First-principles data

Compound	Symmetry	System	Method	Remark	Result	observed
orthorhombic TiTaPt2Al4	No. 25	neutral Ta(Al) defect (site 2 of 4), 32-atom supercell	r2SCAN meta-GGA	-	density of states within about 0.4 eV of the Fermi energy 0.580 states/eV per atom	-
WMo2Ru3	P-6m2	(11-20) surface, 4.1 Å film	GAM	doubtful: it includes the strain energy of another functional's geometry	surface energy σ 3.11 J/m2	-
tetragonal Sr2Zn4AlSn3	No. 115	-	r2SCAN meta-GGA	doubtful	density of states within about 0.4 eV of the Fermi energy 0.196 states/eV per atom	-
triclinic Mg2AsP7	No. 1	-	HSE06 hybrid DFT	-	mean As–neighbor distance (2 nearest neighbors) 2.292 Å	-
orthorhombic CuAgMoTe4	No. 16	-	HSE06 hybrid DFT	doubtful: it includes the strain energy of another functional's geometry	energy of mixing ΔE_mix (reference states: Cu2MoTe4 and Ag2MoTe4, both in space group P-42m) -1.402 meV/atom	-
rhombohedral CdIn2GeO6	No. 146	neutral In(Ge) defect, 40 atoms per supercell, pure elements as reference	HSE06 hybrid DFT	doubtful: it includes the strain energy of another functional's geometry	defect formation energy 3.22 eV	-
monoclinic LiScI4	No. 12	two-dimensional crystal, 2-layer	MS2	-	calculated Eg (direct) 1.961 eV	-
tetragonal SrRhSn	No. 129	(100)-oriented surface, 11.2 Å thick film	HSEsol	doubtful: it includes the strain energy of another functional's geometry	surface energy σ 0.76 J/m2	-
tetragonal AlSb	No. 136	(001)-oriented surface, 10.9 Å thick film	HISS+SOC	doubtful: it includes the strain energy of another functional's geometry	surface energy σ 0.58 J/m2	-
monoclinic ScTl5S4	No. 12	two-dimensional crystal, thickness 1 layer	DFT-LDA	-	ionization potential (IP) 4.49 eV	-
cubic Pt7Al	No. 225	Ga(Al) defect, on 1 of 4 sublattice sites	r2SCAN meta-GGA	-	density of states within about 0.4 eV of the Fermi energy 0.942 states/eV per atom	-
tetragonal TiVCrMn	No. 99	(110)-oriented surface, 8.2 Å thick film	HSE12s	doubtful: a missing or small moment may come from starting with too little spin, or none	density of states within about 0.2 eV of the Fermi energy 0.793 states/eV per atom	-
tetragonal VAu3	No. 129	(110)-oriented surface, 8.8 Å thick film	r2SCAN meta-GGA	doubtful: the cell isn't fully relaxed	surface energy σ 1.10 J/m2	-
triclinic Li5CuO4	No. 2	-	PBEsol+U+D3(BJ)	-	hole eff. mass (directional harmonic avg.) 3.164 m_0	-
zircon-type ScVO4	-	(110)-oriented surface, 12.0 Å thick film	HSE06 hybrid DFT	-	calculated Eg (direct) 4.088 eV	bulk ScVO4 (I41/amd): optical gap = 3.49 eV (77 K, lowest band of the luminescence excitation spectrum)
4Hb-TaS2	P63/mmc	I substituting for S (site 1 of 2), 1 in 24	rVV10	-	density of states within about 0.4 eV of the Fermi energy 0.566 states/eV per atom	-
Nb2Mo3S7Se3	-	neutral V(S) defect (site 6 of 7) in a sheet, 30-atom supercell	r2SCAN+D3(BJ)	doubtful	ionization potential (IP) 6.07 eV	-
tetragonal MgC2	No. 136	(110)-oriented surface, 8.3 Å thick film	DFT-LDA	-	CBM depth below vacuum 3.96 eV	-
Cd3ZnS2Te2	P3m1	neutral Zn vacancy, 32-atom cell	DFT (PBEsol)	doubtful	net spin magnetization integrated over the cell 0.222 μB; highest spin magnetic moment among all atomic sites 0.050 μB	-
orthorhombic Ca2CoCuO4	No. 65	-	PET-OMat-S (machine-learned potential)	-	Debye temperature ΘD from the average sound velocity 444.4 K	-
Ca6Al2O	C2/m	-	DFT (PBEsol)	-	density of states within about 0.4 eV of the Fermi energy 0.749 states/eV per atom	-
zinc-blende GaN	No. 216	Br(N) defect, on 1 of 16 sublattice sites	r2SCAN+D4	doubtful: the moment doesn't fit the electron count, so bands are partly filled on this k-mesh	net spin magnetization integrated over the cell 0.518 μB; highest spin magnetic moment among all atomic sites 0.016 μB	-
tetragonal In2BSb3	No. 119	-	GAM	-	density of states within about 0.2 eV of the Fermi energy 0.109 states/eV per atom	-
orthorhombic Mg3ZnO4	No. 44	neutral Cu(i) defect, 32-atom supercell	HSE06 hybrid DFT	-	calculated widest band gap in the vicinity of the Fermi level 2.917 eV; calculated HOMO-LUMO gap 0.000 eV	-